First-principles data

MgLaPd2Ge2, (10-10) film, about 8 Å thick (on the ordered crystal's own axes), with Ag for the outermost Pd by r2SCAN meta-GGA (remark: doubtful) => N(E) within ~0.2 eV of E_F 0.586 states/eV per atom
In4GaN5 (R3m, no. 160), O substitutional on N (O_N) (site 5 of 5), 1 out of 15 by HSE06 hybrid DFT => theoretical largest eigenvalue gap in the neighborhood of the Fermi level 0.236 eV, theoretical highest occupied to lowest unoccupied eigenvalue gap 0.000 eV; vs measured: Ga0.2In0.8N (alloy, P63mc): band gap = 0.98 eV (film, 10 K, photoluminescence)
Rb2NbO3F (I4mm, no. 107) by HSE06 hybrid DFT (remark: doubtful) => effective mass of electrons 0.45 m_e
RhCo2 (P4/nmm), (001) surface, 10.4 Å film by SevenNet-l3i5 (machine-learned potential) => E_surf 1.33 J/m2
Rb2NaZrOF5 (I4mm, no. 107) by LAK => theoretical largest eigenvalue gap in the neighborhood of the Fermi level 5.732 eV, theoretical highest occupied to lowest unoccupied eigenvalue gap 5.732 eV
Cu3N (Pm-3m), Nb substituting for Cu, 1 in 24 by r2SCAN+D3(BJ) (remark: doubtful) => substitution energy E_sub 0.99 eV
trirutile-type nickel tantalate, Mn substitutional on Ni (Mn_Ni), 1 out of 4 by AM05 (remark: doubtful: the moment doesn't fit the electron count, so bands are partly filled on this k-mesh) => theoretical largest eigenvalue gap in the neighborhood of the Fermi level 0.585 eV, theoretical highest occupied to lowest unoccupied eigenvalue gap 0.000 eV
(100) YbRu2Si2 surface (I4/mmm, no. 139), thickness t = 6.2 Å by r2SCAN+rVV10 (remark: doubtful) => N(E) within ~0.2 eV of E_F 0.497 states/eV per atom
Fr4K2I5Cl (P-3m1, no. 164) by DFT (PBEsol) => atomic volume 50.3 A^3/atom
Sc2V2Ge2N (I4/mmm, no. 139), Sn substitutional on Ge (Sn_Ge), 1 out of 10 by HSE06 hybrid DFT (remark: doubtful: the cell isn't fully relaxed) => N(E) within ~0.4 eV of E_F 0.395 states/eV per atom
MgRuIrGe (F-43m, no. 216), neutral Ru-on-Ir antisite (Ru_Ir), 32-atom simulation cell by optB88-vdW => N(E) within ~0.4 eV of E_F 0.524 states/eV per atom
Sn5C3Ge2 (P3m1) by r2SCAN meta-GGA => N(E) within ~0.4 eV of E_F 0.189 states/eV per atom
(10-10) cesium magnesium iodide surface (P6_3/mmc, no. 194), thickness t = 21.1 Å by HSE06 hybrid DFT => theoretical energy band gap 4.29 eV; vs measured: bulk CsMgI3 (CsNiCl3 type, P63/mmc): band gap = 4.8 eV (approximate value)
YScAgCu (P4mm), (110) surface, 4.8 Å film by HSE06 hybrid DFT => workfunction 3.37 eV
Ti2SnO6 (P-31m), (10-11) surface, 12.4 Å film by WC (remark: doubtful: it includes the strain energy of another functional's geometry) => E_surf 0.84 J/m2
(11-20) CrTiHfN3 surface (P3m1, no. 156), thickness t = 6.1 Å by r2SCAN meta-GGA (remark: not the ground state) => net magnetization 0.40 μ_B/atom